Simulation summary

crystal, space group, case, experiment, method, remark, result
Ga7P3As3Sb, R3m, -, -, SevenNet-l3i5 (machine-learned potential), -, formation energy -0.32 eV per atom
anatase TiO2, I41/amd, "+1.6% uniaxial strain along [001], other dimensions held", "unstrained TiO2 (anatase, I41/amd): highest zone-centre phonon = 639 cm⁻¹ (powder, Raman)", GFN1-xTB (tight binding), without LO-TO splitting, maximum zone-center phonon frequency (no LO-TO splitting) 528 cm^-1
Y₂Br₄ICl, #8, -, -, MACE-MPA-0+D3(BJ) (machine-learned potential), -, Voigt–Reuss–Hill shear modulus 5.45 GPa; E_Hill 13.46 GPa; ν_VRH 0.236
Nb₄W, #87, +0.75% biaxial strain in the (001) plane, -, DFT (r2SCAN), -, min. optical phonon freq. at Γ (imag. as negative) 141.7 cm^-1
CsCl-type FeSi, -, -2% biaxial strain in the (110) plane, "unstrained FeSi (B20, P213): band gap = 0.06 eV (approximate value)", hybrid DFT (HSE06), -, computed bandgap energy 0.00 eV
CoAlF6, R-3, -, -, PET-OMat-S (machine-learned potential), without LO-TO splitting, maximum zone-center phonon frequency (no LO-TO splitting) 627 cm^-1
SrTiCl₆, #166, -, -, hybrid DFT (HSE06), -, computed direct band gap 3.578 eV
Na₂Ca₂AsP, #115, -, -, LDA (VWN), -, computed bandgap energy 1.58 eV
Sr2PdO4, Cmmm, -, -, M06-SX, -, computed direct band gap 3.275 eV
Y₂Mn₃RuSi₄, #21, -, -, HISS, -, density of states within about 0.4 eV of the Fermi energy 0.238 states/eV per atom; DOS spin polarization near E_F 10.77 %; largest single-site spin moment (m_max) 4.288 μB
Ti₂Hf₃WC₃, #156, -, -, DFT (PBEsol), -, min. optical phonon freq. at Γ (imag. as negative) 29.63 cm^-1; phonon contribution to the basal-plane electrical resistivity at 300 K 50.00 micro-ohm cm; e-ph resistivity at 300 K (I ∥ c) 88.50 micro-ohm cm; λ_ep 0.444; 300 K electron mean free path 4.200 nm
Ta₂CrMn₂Fe, #12, -, -, DFT (PBEsol), -, density of states within about 0.2 eV of the Fermi energy 1.303 states/eV per atom; DOS spin polarization near E_F -11.81 %; Voigt–Reuss–Hill shear modulus 93.24 GPa; E_Hill 248.9 GPa; largest single-site spin moment (m_max) 1.139 μB; ν_VRH 0.335
FeV, Pm-3m, -2% biaxial strain in the (001) plane, unstrained FeV (Pm-3m): volume = 12.32 Å³/atom (diffraction), PET-OMat-S (machine-learned potential), -, V/N 11.8 A^3/atom
Sc₂TiN₃, #71, -, -, BEEF-vdW, -, computed bandgap energy 0.00 eV
CsRbNiO₂, #63, -, -, r²SCAN+rVV10, -, formation energy -1.33 eV per atom
LaMnGa, #129, -, -, hybrid DFT (HSE06), not the ground state; doubtful, V/N 24.5 A^3/atom